compound, symmetry, method, remark, result, observed
monoclinic Pb2Nb2O3(SeO3)4, C2/c, DFT-r2SCAN, -, formation energy -1.58 eV per atom, -
chalcopyrite LiInTe2, I-42d, BLYP, -, computed E_gap 1.16 eV, "band gap = 1.5 eV (tetragonal, direct)"
Co3Sn2S2, R-3m, rVV10, -, mean atomic volume 16.2 Å³ per atom, volume = 15.54 Å³/atom (diffraction)
lanthanum orthoferrite (LaFeO3), -, HSEsol, -, computed E_gap 3.54 eV, -
tetragonal PbO, P4/nmm, DFT (LDA), -, formation energy -1.29 eV per atom, "formation enthalpy = -1.12 eV/atom (litharge, 298 K)"
monoclinic KEuPSe4, P21/m, AM05, -, mean atomic volume 29.3 Å³ per atom, "volume = 29.30 Å³/atom (173 K, diffraction)"
cubic Laves phase GdPt2, -, revPBE, in its own antiferromagnetic order, total magnetic moment per atom 0.00 μ_B/atom, "net moment = 2.33 μB/atom (roughly, by magnetic measurements)"
scheelite-type BaWO4, I41/a, r2SCANh, -, mean atomic volume 16.8 Å³ per atom, -
MnIrSn, F-43m, vdW-DF2, -, formation energy -0.13 eV per atom, -
monoclinic K2Sn2S5, C2/c, revPBE, -, computed E_gap 1.39 eV, band gap = 2.36 eV (monoclinic)
garnet-type Co3Al2Si3O12, -, r2SCAN+D3, D3 may have made this false; in its own antiferromagnetic order, total magnetic moment per atom 0.00 μ_B/atom, -
orthorhombic Ga2Sn2S5, Pna21, PBE0, -, formation energy -0.66 eV per atom, -